Q: What does HSE06 give for wurtzite AlN with Lu on 33.3% of the cation sites (stress-free, one quasi-random Al32Lu16N48 cell) (remark: not checked against measurements)?
A: The cell parameter a is 3.321 angstrom and the lattice constant c is 5.118 angstrom.

Task: estimate the GGA-PBEsol result for Hf0.5Zr0.5O2:(Al,Ta) in the polar Pca2₁ phase, on 6.25% and 6.25% of cation sites respectively ((001) thin film under -2% biaxial strain, one quasirandom Hf14Zr14Al2Ta2O64 supercell) (remark: not checked against measurements).
Answer: cell parameter a 5.138 angstrom, lattice constant b 4.896 angstrom and lattice constant c 5.100 angstrom

Task: estimate the r²SCAN+rVV10 result for zinc blende Al0.75Sc0.25N doped with 12.5% Y on the cation sites (fully relaxed, single Al30Sc12Y6N48 SQS) (remark: not checked against measurements).
Answer: cell parameter a 4.595 angstrom

Q: What does GGA-PBEsol give for w-Al0.83Sc0.17N with 12.5% O on the anion sublattice and 4.17% compensating vacancies on the cation sublattice (fully relaxed, single Al38Sc8N42O6 SQS) (remark: not checked against measurements)?
A: The cell parameter a is 3.194 angstrom and the lattice constant c is 4.964 angstrom.

Task: estimate the r²SCAN result for ZrPtGa (#189).
Answer: unit-cell edge length a 7.128 angstrom and lattice parameter c 3.601 angstrom

Task: estimate the LDA result for zinc blende GaN with Dy on 8.33% of the cation sites (stress-free, one quasi-random Ga44Dy4N48 cell) (remark: not checked against measurements).
Answer: cell parameter a 4.516 angstrom

In the lab, Pd2Al3 (P-3m1) shows a = 4.227, c = 5.167 Å (δ).
Task: estimate the GGA-PBEsol result for Pd2Al3 (#164) (D513 structure).
Answer: unit-cell edge length a 4.207 angstrom and lattice parameter c 5.151 angstrom

In the lab, Li (Fm-3m) shows a = 4.388 Å (γ, fcc, cold-worked, below -201 C).
Task: estimate the RPBE result for Li (Fm-3m).
Answer: unit-cell edge length a 4.382 angstrom

Q: What does r²SCAN+rVV10 give for polar orthorhombic ZrO2 (space group 29) with cation-site Ca at 3.12% and compensating O vacancies on 1.56% of the O sublattice ((111) thin film under -3% biaxial strain, one quasirandom Zr31CaO63 supercell) (remark: not checked against measurements)?
A: The cell parameter a is 5.206 angstrom, the lattice constant b is 5.018 angstrom and the lattice constant c is 5.058 angstrom.

In the lab, Ti (P63/mmc) shows a = 2.95, c = 4.688 Å (A3 (hcp)).
Task: estimate the RPBE result for hexagonal close-packed Ti (remark: the lattice has imaginary phonons at 295 K in one or more functionals).
Answer: unit-cell edge length a 2.9668 angstrom and lattice parameter c 4.6966 angstrom

Task: estimate the LDA result for perovskite (BaTiO3)_8 containing 1 Ti-site Ga and 1 O-site F (minimum-energy configuration among those sampled, fully optimized, Cm symmetry, a ≤ b ≤ c in pseudocubic notation) (remark: not checked against measurements).
Answer: lattice parameter along the a axis 3.921 angstrom, lattice parameter b 3.921 angstrom, lattice parameter c 4.003 angstrom, V/Z 61.54 Å3 and average cation–anion–cation bond angle between linked octahedra 175.8 degrees

Task: estimate the HSE06 result for polar orthorhombic Hf0.75Zr0.25O2 (space group 29) with cation-site Ba at 3.12% and compensating O vacancies on 1.56% of the O sublattice (fully relaxed, single Hf23Zr8BaO63 SQS) (remark: not checked against measurements).
Answer: cell parameter a 5.273 angstrom, lattice constant b 5.044 angstrom and lattice constant c 5.095 angstrom

Task: estimate the GGA-PBEsol result for rock salt AlN with Mg on 12.5% of the cation sites and Hf on 12.5% of the cation sites (stress-free, one quasi-random Al36Mg6Hf6N48 cell) (remark: not checked against measurements).
Answer: cell parameter a 4.164 angstrom

Q: What does r²SCAN+rVV10 give for the 180° domain wall on (10-10) in wurtzite Al0.741Ca0.130Si0.130N (the zigzag inversion boundary IDB*, one random arrangement of 216 sites)?
A: The a-axis lattice parameter (single domain) is 3.167 angstrom and the c-axis length of the single-domain crystal is 5.039 angstrom.

Task: estimate the LDA result for GaN, layered hexagonal, buckling suppressed by constraint, Er dopant on 41.7% of cation sites (fully relaxed, single Ga28Er20N48 SQS) (remark: not checked against measurements).
Answer: cell parameter a 3.574 angstrom and lattice constant c 4.676 angstrom

Q: What does r²SCAN+rVV10 give for SrTiO3 perovskite ((110) film at -2% biaxial strain, space group Imm2, pseudocubic axes a ≤ b) (remark: not checked against measurements)?
A: The lattice parameter along the a axis is 3.885 angstrom, the lattice parameter b is 3.885 angstrom, the lattice parameter c is 3.819 angstrom, the V/Z is 57.62 Å3, the average cation–anion–cation bond angle between linked octahedra is 170.3 degrees and the largest absolute difference between a cell angle and 90° is 1.9 degrees.

Q: What does r²SCAN give for NiPdAs (#189)?
A: The unit-cell edge length a is 6.174 angstrom and the lattice parameter c is 3.756 angstrom.

Task: estimate the r²SCAN result for GaN, layered hexagonal, buckling suppressed by constraint, In dopant on 33.3% of cation sites (Ga32In16N48 SQS supercell, one configuration, coherent with wurtzite (0001) at -3% biaxial strain) (remark: not checked against measurements).
Answer: cell parameter a 3.204 angstrom and lattice constant c 6.119 angstrom

Q: What does r²SCAN give for layered hexagonal (held flat) Al0.75Sc0.25N with B on 8.33% of the cation sites (clamped to the wurtzite phase's (0001) plane at -3% biaxial strain, one quasi-random Al32Sc12B4N48 cell) (remark: not checked against measurements)?
A: The cell parameter a is 3.114 angstrom and the lattice constant c is 4.827 angstrom.

Q: What does r²SCAN+rVV10 give for SrSnO3 perovskite ((001) layer biaxially strained by -1%, P21/m space group, pseudocubic a axis no longer than b) (remark: not checked against measurements)?
A: The lattice parameter along the a axis is 3.997 angstrom, the lattice parameter b is 3.997 angstrom, the lattice parameter c is 4.073 angstrom, the V/Z is 65.07 Å3 and the average cation–anion–cation bond angle between linked octahedra is 157.8 degrees.

Task: estimate the r²SCAN+rVV10 result for Gd,Si-codoped polar orthorhombic (Pca2_1) ZrO2 with Gd on 12.5% and Si on 6.25% of the cation sites and compensating vacancies on 3.12% of the O sites (fully relaxed, single Zr26Gd4Si2O62 SQS) (remark: not checked against measurements; the polar phase is strongly distorted).
Answer: cell parameter a 5.260 angstrom, lattice constant b 5.106 angstrom and lattice constant c 5.128 angstrom

Task: estimate the GGA-PBEsol result for AlN, layered hexagonal, buckling suppressed by constraint, cation-site dopants Zn (8.33%) and Si (8.33%) (Al40Zn4Si4N48 SQS supercell, one configuration, coherent with wurtzite (0001) at +1% biaxial strain) (remark: not checked against measurements).
Answer: cell parameter a 3.140 angstrom and lattice constant c 4.408 angstrom

Task: estimate the LDA result for ZrO2 (Pca2₁) doped with Ge at 6.25% of the cation sublattice ((111) thin film under -1% biaxial strain, one quasirandom Zr30Ge2O64 supercell) (remark: not checked against measurements).
Answer: cell parameter a 5.214 angstrom, lattice constant b 4.971 angstrom and lattice constant c 4.996 angstrom

When ZrAl (Cmcm) is measured, a = 3.353, b = 10.866, c = 4.266 Å (on the paper's own axes).
Q: What does r²SCAN give for CrB-type ZrAl (#63)?
A: The unit-cell edge length a is 3.3695 angstrom, the lattice parameter b is 10.904 angstrom and the lattice parameter c is 4.2751 angstrom.